First-principles data

Task: estimate the DFT-r2SCAN result for TiBe$_{2}$P$_{2}$ (P6$_{3}$/mmc, No. 194).
Answer: volume 13.0 Å³/atom

Task: estimate the DFT-r2SCAN result for K$_{2}$PdH$_{4}$ (I4/mmm, No. 139).
Answer: volume 18.5 Å³/atom

Q: What does DFT-r2SCAN give for NbNiIr (Ama2)?
A: The volume is 14.3 Å³/atom.

Task: estimate the DFT-r2SCAN result for K4Au3F13 (P4/m).
Answer: volume 16.8 Å³/atom

Q: What does r2SCAN+rVV10 give for Cs$_{4}$AgCl$_{5}$ (C2, No. 5)?
A: The volume is 32.0 Å³/atom.

Task: estimate the r2SCAN+rVV10 result for Cs$_{2}$HgSn (Cmcm, No. 63).
Answer: volume 44.6 Å³/atom

Q: What does DFT-r2SCAN give for Rb$_{2}$CN$_{2}$ (C2/m, No. 12)?
A: The volume is 20.6 Å³/atom.

Q: What does DFT-r2SCAN give for BaMgSi$_{2}$O$_{6}$ (I4/m, No. 87)?
A: The volume is 14.1 Å³/atom.

Q: What does r2SCAN+rVV10 give for CuPt-ordered InGaP2 (R3m)?
A: The volume is 22.8 Å³/atom.

Q: What does r2SCAN+rVV10 give for Li$_{4}$Ba$_{3}$Bi$_{2}$As$_{2}$ (Immm, No. 71)?
A: The volume is 26.8 Å³/atom.

Task: estimate the DFT-r2SCAN result for Cs2PaTaO6 (Fm-3m).
Answer: volume 15.5 Å³/atom

Measurements on PbSe (Fm-3m) find a volume of 28.45 Å³/atom (120 K, diffraction).
Q: What does r2SCAN+rVV10 give for PbSe (I4/m, No. 87)?
A: The volume is 32.0 Å³/atom.

Task: estimate the r2SCAN+D4 result for I$_{2}$O$_{5}$ (Fdd2, No. 43).
Answer: volume 16.2 Å³/atom

Measurements on Cs2SiF6 (Fm-3m) find a volume of 19.52 Å³/atom (diffraction).
Q: What does DFT-r2SCAN give for Cs2SiF6 (Fm-3m)?
A: The volume is 19.5 Å³/atom.

Q: What does DFT-r2SCAN give for Th$_{2}$Ru$_{3}$Ir$_{3}$B$_{4}$ (P6/mmm, No. 191)?
A: The volume is 13.7 Å³/atom.

Q: What does r2SCANh give for chalcopyrite MgGeAs$_{2}$?
A: The volume is 24.5 Å³/atom.